First-principles data

crystal  symmetry  case  experiment  method  remark  result
strontium titanium oxide (SrTiO3)  P4/mmm  ε_biaxial = +1.5%, strain plane (001)  SrTiO3 (perovskite): band gap = 3.2 eV (n-type anode, band-gap light photon energy)  HSEsol  -  theoretical largest eigenvalue gap in the neighborhood of the Fermi level 3.203 eV; theoretical energy gap between occupied and unoccupied states 3.203 eV
LiBr  P63/mmc  neutral Li vacancy, 48-atom cell  undoped LiBr (Fm-3m): band gap = 7.6 eV  GGA-PBEsol  -  theoretical largest eigenvalue gap in the neighborhood of the Fermi level 4.767 eV; theoretical energy gap between occupied and unoccupied states 0.000 eV
H4PF  P6_3mc  neutral missing H atom (next to 1 F), 36 atoms/cell  -  HSE06@PBE  -  theoretical largest eigenvalue gap in the neighborhood of the Fermi level 3.105 eV; theoretical energy gap between occupied and unoccupied states 2.546 eV; net spin magnetisation per cell 1 Bohr magnetons; largest local spin magnetic moment μ_spin 0.341 Bohr magnetons
InScSiGeO7  P1  P substitutional on O (site 2 of 7), 1 out of 21  -  B3LYP  -  theoretical largest eigenvalue gap in the neighborhood of the Fermi level 2.435 eV; theoretical energy gap between occupied and unoccupied states 2.435 eV; net spin magnetisation per cell 1 Bohr magnetons; largest local spin magnetic moment μ_spin 0.359 Bohr magnetons
gallium aluminum arsenide (Ga3AlAs4)  I-42m  -  Ga0.75Al0.25As (alloy, F-43m): band gap = 1.81 eV (film, 300 K, direct, reflectivity)  vdW-DF-cx  -  theoretical largest eigenvalue gap in the neighborhood of the Fermi level 0.845 eV; theoretical energy gap between occupied and unoccupied states 0.845 eV
InSbSe2Te  -  sheet  -  GGA-PBE  -  theoretical largest eigenvalue gap in the neighborhood of the Fermi level 0.621 eV; theoretical energy gap between occupied and unoccupied states 0.621 eV
gamma-Ge3N4  -  In substitutional on Ge (4-fold site), 1 out of 12  -  HSE  -  theoretical largest eigenvalue gap in the neighborhood of the Fermi level 2.206 eV; theoretical energy gap between occupied and unoccupied states 0.000 eV; net spin magnetisation per cell 1 Bohr magnetons; largest local spin magnetic moment μ_spin 0.171 Bohr magnetons
spinel MgGa2O4  Fd-3m  neutral O interstitial, 28-atom cell  -  PBEsol0  -  theoretical largest eigenvalue gap in the neighborhood of the Fermi level 4.980 eV; theoretical energy gap between occupied and unoccupied states 4.980 eV
Cd4HgS5  Cm  -  -  r²SCANh  -  theoretical largest eigenvalue gap in the neighborhood of the Fermi level 1.470 eV; theoretical energy gap between occupied and unoccupied states 1.470 eV
Hf3Se5S  -  Te substituting for S in a sheet, 1 in 4  -  HSE  -  theoretical largest eigenvalue gap in the neighborhood of the Fermi level 1.328 eV; theoretical energy gap between occupied and unoccupied states 1.328 eV
indium aluminum sulfide (InAlS3)  R3c  Pb substitutional on In, 1 out of 6  -  HSE  -  theoretical largest eigenvalue gap in the neighborhood of the Fermi level 0.801 eV; theoretical energy gap between occupied and unoccupied states 0.023 eV; net spin magnetisation per cell 1 Bohr magnetons; largest local spin magnetic moment μ_spin 0.164 Bohr magnetons
magnesium zinc oxide (MgZn2O3)  P3m1  -  MgZn2O3 (alloy, P63mc): band gap = 3.99 eV (film, optical transmission)  DFT-LDA  -  theoretical largest eigenvalue gap in the neighborhood of the Fermi level 1.026 eV; theoretical energy gap between occupied and unoccupied states 1.026 eV
cotunnite (PbCl2)  Pnma  neutral Cl vacancy (3-fold site), 24-atom cell  undoped PbCl2 (orthorhombic, Pnma): band gap = 4.86 eV (5 K, from n=1 and n=2 excitons, assumed hydrogenic, exciton series)  GGA-PBEsol  -  theoretical largest eigenvalue gap in the neighborhood of the Fermi level 2.444 eV; theoretical energy gap between occupied and unoccupied states 0.433 eV
cesium yttrium cadmium selenide (CsYCdSe3)  Cmcm  neutral missing Se atom (4-fold site), 36 atoms/cell  CsYCdSe3 (Cmcm): optical gap = 2.54 eV (for light along the 11.1 Å axis, at an unstated temperature, by optical absorption, on a single crystal)  HSE06@PBE  -  theoretical largest eigenvalue gap in the neighborhood of the Fermi level 2.632 eV; theoretical energy gap between occupied and unoccupied states 2.632 eV
LaAgO2  R-3m  Hf substituting for La, 1 in 7  -  GGA-PBE  -  theoretical largest eigenvalue gap in the neighborhood of the Fermi level 2.435 eV; theoretical energy gap between occupied and unoccupied states 0.000 eV
2H-WS2  -  Nb substitutional on W, 1 out of 8  undoped WS2 (2H, P63/mmc): band gap = 1.3 eV (bulk)  r²SCAN+D3(BJ)  -  theoretical largest eigenvalue gap in the neighborhood of the Fermi level 0.690 eV; theoretical energy gap between occupied and unoccupied states 0.000 eV
Cs2AgSbCl6 double perovskite  Fm-3m  -  -  GGA-PBE  -  theoretical largest eigenvalue gap in the neighborhood of the Fermi level 1.195 eV; theoretical energy gap between occupied and unoccupied states 1.195 eV
scandium indium gallium oxide (ScInGa2O6)  P-3m1  -  -  r²SCANh  -  theoretical largest eigenvalue gap in the neighborhood of the Fermi level 3.630 eV; theoretical energy gap between occupied and unoccupied states 3.630 eV
scandium indium oxide (ScIn3O6)  R3  Ca substitutional on Sc, 1 out of 4  -  HSE03  -  theoretical largest eigenvalue gap in the neighborhood of the Fermi level 3.140 eV; theoretical energy gap between occupied and unoccupied states 0.000 eV; net spin magnetisation per cell 1 Bohr magnetons; largest local spin magnetic moment μ_spin 0.112 Bohr magnetons
Ge2SSe  Pmn2_1  neutral antisite Se on the S sublattice, 32 atoms/cell  undoped Ge2SSe (alloy, Pnma): band gap = 1.28 eV (optical absorption)  rev-vdW-DF2  -  theoretical largest eigenvalue gap in the neighborhood of the Fermi level 0.842 eV; theoretical energy gap between occupied and unoccupied states 0.842 eV
gallium aluminum nitride (Ga3Al2N5)  I-4m2  Si substitutional on Ga (site 2 of 2), 1 out of 15  Al0.4Ga0.6N (alloy, wurtzite, P63mc): band gap = 4.22 eV (film, 295 K, optical transmission)  PW91  -  theoretical largest eigenvalue gap in the neighborhood of the Fermi level 2.502 eV; theoretical energy gap between occupied and unoccupied states 0.000 eV
paraelectric SbSI  Pnma  -  optical gap = 1.95 eV (paraelectric, 300 K, optical absorption edge)  r²SCAN0  -  theoretical largest eigenvalue gap in the neighborhood of the Fermi level 3.124 eV; theoretical energy gap between occupied and unoccupied states 3.124 eV
Ga5PAs4  Cm  -  Ga5PAs4 (alloy, F-43m): band gap = 1.62 eV (300 K)  HSE06@PBE  -  theoretical largest eigenvalue gap in the neighborhood of the Fermi level 1.477 eV; theoretical energy gap between occupied and unoccupied states 1.477 eV
zircon-type LuPO4  I41/amd  -  band gap = 8.27 eV (approximate value)  GGA-PBEsol  -  theoretical largest eigenvalue gap in the neighborhood of the Fermi level 5.931 eV; theoretical energy gap between occupied and unoccupied states 5.931 eV
indium gallium oxide (InGaO3)  R32  N substitutional on O (next to 2 Ga), 1 out of 24  undoped InGaO3 (β-Ga2O3 type, C2/m): band gap = 3.3 eV (approximate)  PBE+D4  doubtful  theoretical largest eigenvalue gap in the neighborhood of the Fermi level 0.636 eV
indium aluminum arsenide (In2AlAs3)  I-4m2  Si substitutional on As (next to 2 Al and 2 In), 1 out of 15  -  GGA-PBEsol  -  theoretical largest eigenvalue gap in the neighborhood of the Fermi level 0.295 eV; theoretical energy gap between occupied and unoccupied states 0.000 eV
copper tungsten sulfide (Cu2WS4)  -  2D form  -  PBEsol+U  -  theoretical largest eigenvalue gap in the neighborhood of the Fermi level 1.788 eV; theoretical energy gap between occupied and unoccupied states 1.788 eV
AlLiC2O6  R-3  -  -  HSE06@PBE  -  theoretical largest eigenvalue gap in the neighborhood of the Fermi level 6.907 eV; theoretical energy gap between occupied and unoccupied states 6.907 eV
tantalum vanadium oxide (TaVO5)  Pnma  W substitutional on vanadium, 1 out of 4  -  HSE  -  theoretical largest eigenvalue gap in the neighborhood of the Fermi level 3.202 eV; theoretical energy gap between occupied and unoccupied states 0.000 eV
Ba2PCl  R-3m  S substituting for Cl, 1 in 7  -  GGA-PBEsol  -  theoretical largest eigenvalue gap in the neighborhood of the Fermi level 1.014 eV; theoretical energy gap between occupied and unoccupied states 0.000 eV
beta-Si3N4  P63/m  neutral N vacancy (site 1 of 2), 28-atom cell  undoped Si3N4 (amorphous): band gap = 5.0 eV (298 K)  DFT-LDA  -  theoretical largest eigenvalue gap in the neighborhood of the Fermi level 1.187 eV; theoretical energy gap between occupied and unoccupied states 0.000 eV
Zn2SSe  P-4m2  neutral missing Zn atom, 32 atoms/cell  -  GGA-PBE  doubtful: the moment doesn't fit the electron count, so bands are partly filled on this k-mesh  theoretical largest eigenvalue gap in the neighborhood of the Fermi level 1.516 eV; theoretical energy gap between occupied and unoccupied states 0.000 eV